DFT results

According to SevenNet-0 (machine-learned potential), orthorhombic CsSrBr₃ (cesium strontium bromide) (Pnma) ((001) biaxial strain, ε = +1%) has a V/N of 43 A^3/atom.
In the lab, CdSe (P63mc) shows a volume of 28.05 Å³/atom (diffraction). According to PBE, wurtzite CdSe (P63mc) has a V/N of 30 A^3/atom.